DFT results

Ag2MgGeSeTe3 (Cm, monoclinic) by PET-MAD-S 1.6 (machine-learned potential) → mean atomic volume 30 Å³ per atom
MgGeP2O8 (C2/m), -2% uniaxial strain along [001] by r2SCAN+D3(BJ) → mean atomic volume 10 Å³ per atom
NaAlSbH (P63mc, hexagonal) by r²SCAN → mean atomic volume 22 Å³ per atom
SrVF6 (R-3m), +2% biaxial strain in the (11-20) plane by r²SCAN → mean atomic volume 13 Å³ per atom
hexagonal perovskite Ba5Ta4O15, +2% biaxial strain in the (0001) plane by PBEsol → strain energy 9.295 meV per atom, ⟨σ∥⟩ (tension positive) 5.152 GPa
CuH4WNS4 (I-4, tetragonal) by HSE06+D3(BJ) → calculated minimum direct band gap 2.860 eV, reciprocal of the direction-averaged inverse hole effective mass 1.496 m₀
In3AuSb4 (I-42m, tetragonal) by WC (remark: without LO-TO splitting) → ω_max(Γ) 175 1/cm
CsVOBr4 (C2, monoclinic) by HSE06 → calculated VBM–CBM gap 2.0 eV
La2InGa3Al4 (Amm2) by r²SCAN → lowest q = 0 optical phonon frequency ν_opt (minus sign if imaginary) 72.07 1/cm
CsAuC2 (P4/mmm) by AFQMC → cohesive energy (E_coh) 4.704 eV per atom
ScAs3Se4Te2 (Cm, monoclinic), on the lattice of ScSb3Se4Te2 by rVV10 (remark: without LO-TO splitting) → ω_max(Γ) 240 1/cm
BaSrPtGa (R3m) by r²SCAN (remark: doubtful: two programs disagree under PBEsol) → lattice constant c 25.29 Å
BaSr2SnN (P4/mmm, tetragonal) by r²SCAN → lattice parameter a 5.301 Å, lattice constant c 5.379 Å, density 4.892 g/cm^3, average nearest-neighbor distance 2.878 Å
SrSbPO6 (P312, trigonal) by AM05 → E_form -2.1 eV per atom
In2PBi (R3m, rhombohedral), on the lattice of In2PSb by PBEsol (remark: without LO-TO splitting) → ω_max(Γ) 316 1/cm
Au3Zn2Al (Cmmm, orthorhombic), at 7.5 GPa by r²SCAN → lattice parameter a 4.417 Å, b 13.25 Å, lattice constant c 3.074 Å, density 13.82 g/cm^3, average nearest-neighbor distance 2.672 Å, d_min(Au–first shell) 2.653 Å
HgBiOS (C2, monoclinic) by TASK → calculated minimum direct band gap 2.810 eV
Ga5AlP4Sb2 (Pmm2, orthorhombic) by PET-OMat-S (machine-learned potential) → θD from the mean sound velocity 346.4 K
In2GeS (I-42d, tetragonal) by r2SCAN+SOC → E_form -0.4 eV per atom
Ba2OsBiO6 (R-3, rhombohedral), +1.5% uniaxial strain along [1-100], other dimensions held by B3LYP (remark: not the ground state) → maximum local spin moment 1.692 μ_B, strain energy 2.066 meV per atom, uniaxial stress (+ tensile, − compressive) 2.814 GPa
MgBiO3 (R-3, rhombohedral), -2% biaxial strain in the (10-10) plane by PBEsol → calculated VBM–CBM gap 0.9 eV
Mg2SO (Cmmm, orthorhombic) by r²SCAN → avg. distance from O to its 4 NNs 2.012 Å
AlPbP (R3m, rhombohedral) by SevenNet-0 (machine-learned potential) (remark: without LO-TO splitting) → ω_max(Γ) 419 1/cm
Ti2Pt2GeSi (R3m, rhombohedral) by B3LYP → calculated minimum direct band gap 2.358 eV
tellurium trioxide (R-3c, rhombohedral), -1.6% biaxial strain in the (10-10) plane by PBEsol → mean atomic volume 11 Å³ per atom; vs measured: unstrained TeO3 (R-3c): volume 11.27 Å³/atom (diffraction)
Ti2GeC MAX phase (P63/mmc) by PBEsol → lowest q = 0 optical phonon frequency ν_opt (minus sign if imaginary) 98.31 1/cm
strontium hafnate (Imma, orthorhombic) by r2SCAN0 → mean atomic volume 14 Å³ per atom
WMo3N4 (P-3m1) by HSE06 → calculated VBM–CBM gap 0.0 eV
K2PbBr4 (C2/m, monoclinic) by PBEsol → calculated minimum direct band gap 2.905 eV
SnZn4Se5 (I-4m2, tetragonal) by PBEsol (remark: without LO-TO splitting) → ω_max(Γ) 229 1/cm
FrCs3I4 (Cmmm, orthorhombic), on the lattice of FrCs3Br4 by N12 (remark: without LO-TO splitting) → ω_max(Γ) 89 1/cm
β-MgAgSb (P4/nmm), +2.25% biaxial strain in the (100) plane by PBEsol (remark: without LO-TO splitting) → ω_max(Γ) 195 1/cm